Crystal  Symmetry  Case  Theory  Remark  Result  lab value
SrCa2YPt  P4/mmm  neutral Sr vacancy, 30-atom cell, from the pure elements  PET-OMAD-S (machine-learned potential)  -  formation energy 0.9 eV  -
B11 TiAg  P4/nmm  -  EAM (force field)  -  volume 18 Å³ per atom  TiAg (P4/mmm): volume 17.17 Å³/atom (diffraction)
Ag3PdZn2Si4  C2  -  PBEsol  -  bulk modulus 104 GPa  -
lutetium orthoniobate  I4_1/amd  -  PBEsol  -  calculated band gap 4.0 eV  -
ThFe4P12  Im-3  neutral Fe-on-P antisite, 34-atom cell  r2SCAN+SOC  -  net spin moment of the cell 1.001 μB; largest spin moment on one atom 1.673 μB; largest orbital moment on one atom, in size 0.034 μB  -
VPt2Se4Te2  C2/m  neutral Te vacancy, 27-atom cell  r2SCAN+D3(BJ)  -  density of states within about 0.4 eV of the Fermi level 0.428 states/eV per atom; spin polarisation near the Fermi level 34.92 %; net spin moment of the cell 4.985 μB; largest spin moment on one atom 1.806 μB  -
Ni3Co  P63/mmc  -  PBEsol+SOC  -  magnetic moment 0.9 μB per atom  Ni3Co (alloy, Fm-3m): saturation moment per atom 0.9625 μB (magnetic induction)
Sc6P3Sb2Bi  C2/m  -  r2SCAN  -  volume 22 Å³ per atom  -
(010)-oriented YNb2O6 surface  C2/m  7.6 Å film  PBEsol  -  electron affinity 3.4 eV  -
RbMgBi  P4/nmm  -  SevenNet-0 (machine-learned potential)  -  elastic constant C44 9.09 GPa; Poisson's ratio (Hill average) 0.269; longitudinal speed of sound in a polycrystal 2.615 km/s; transverse speed of sound in a polycrystal 1.471 km/s; elastic Debye temperature 145.4 K  -
(100)-oriented TiTaW4 surface  Cmmm  8.9 Å film  PET-OMAD-S (machine-learned potential)  -  surface energy 3.1 J/m²  -
Sc4IrAl3  Pmmm  -  vdW-DF  -  density of states within about 0.4 eV of the Fermi level 0.443 states/eV per atom  -
(110)-oriented CoNiZnGe surface  F-43m  8.1 Å film  PBEsol  -  surface energy 1.3 J/m²  -
InGa4P2As3  I-4m2  neutral P on the Ga site (next to 4 As), 50-atom cell  evGW0@PBEsol  -  calculated widest gap near the Fermi level 0.720 eV; calculated gap between filled and empty levels 0.421 eV  -
(001)-oriented Y2GaTe surface  Cmcm  6.2 Å film  LDA  -  work function 3.3 eV  -
Cs2Tl3Cl5  C2/m  -  PBEsol  -  shear modulus (Hill average) 3.80 GPa; Young's modulus (Hill average) 10.57 GPa; Poisson's ratio (Hill average) 0.392; longitudinal speed of sound in a polycrystal 2.081 km/s; transverse speed of sound in a polycrystal 0.878 km/s  -
BaMg2AgGa  I4mm  -  MS-B86bl  -  density of states within about 0.4 eV of the Fermi level 0.652 states/eV per atom  -
MnFeSi2  P4/mmm  neutral Si vacancy, 32-atom cell  PBEsol+DMFT  -  largest lasting moment of a d shell in the paramagnet 1.262 μB; largest instantaneous moment of a d shell 2.174 μB  -
(100)-oriented Co2PtPd surface  P4/nmm  4.0 Å film  GAM  -  magnetic moment 1.2 μB per atom  -
(010)-oriented MgZn4O5 surface  Immm  6.4 Å film  TASK  -  electron affinity 2.0 eV  Zn0.8Mg0.2O (P63mc): electron affinity 3.7 eV (film, UPS and UV-vis Tauc gap)
Ta3B2  P4/mbm  S replacing B, 1 in 12  PBEsol  -  density of states within about 0.4 eV of the Fermi level 0.246 states/eV per atom  -
La8PdSn2  -  (001) film, about 13 Å thick (on the ordered crystal's own axes), with Ce for the outermost La  PBEsol  -  work function 3.2 eV  -
NbW4MoC6  P-6m2  neutral Mo on the W site (site 2 of 2), 48-atom cell, from the pure elements  r2SCAN  -  formation energy 0.0 eV  -
CuN3C3H4Cl  P-1  neutral Cu on the C site (site 1 of 3), 24-atom cell  r2SCAN0  doubtful  calculated widest gap near the Fermi level 2.499 eV  -
Mn2Fe2PdNi5  Pmmm  -  LDA  doubtful: it includes the strain energy of another functional's geometry  formation energy 0.1 eV per atom  -
Fe5CoSi2  P-4m2  Ni replacing Co, 1 in 4  r2SCAN  -  lattice constant a 3.980 Å; lattice constant c 5.569 Å; mean distance from the doped site to its 8 nearest neighbours 2.441 Å; change in volume per atom 0.236 %  -
Ti3TaMo8  Immm  Pb substituting for Mo (next to 9 Mo, 2 Ta and 3 Ti), 1 in 24  AM05  -  density of states within about 0.4 eV of the Fermi level 0.769 states/eV per atom  -
La2BiTe  I41/amd  -  PET-MAD-S 1.6 (machine-learned potential)  without LO-TO splitting  highest zone-center phonon 117 cm⁻¹  -
La2Zr2GeO9  C2/m  -  r2SCAN  -  lattice constant a 17.63 Å; lattice constant b 6.149 Å; lattice constant c 7.851 Å  -
ScCuSnSe2Te  Cmcm  (010) surface, 13.4 Å film  PET-OMat-S (machine-learned potential)  -  surface energy 0.1 J/m²  -
NiV2Se6  C2/m  Sn replacing vanadium, 1 in 6  r2SCAN+rVV10+SOC  doubtful: it includes the strain energy of another functional's geometry  substitution energy 2.9 eV  -
ZrFe2OsB2  Cmmm  -  MACE-MPA-0 (machine-learned potential)  doubtful: the cell and its end members may not have kept one structure  energy of mixing from ZrFe3B2 and ZrOs3B2 in the P6/mmm structure -18.02 meV/atom  -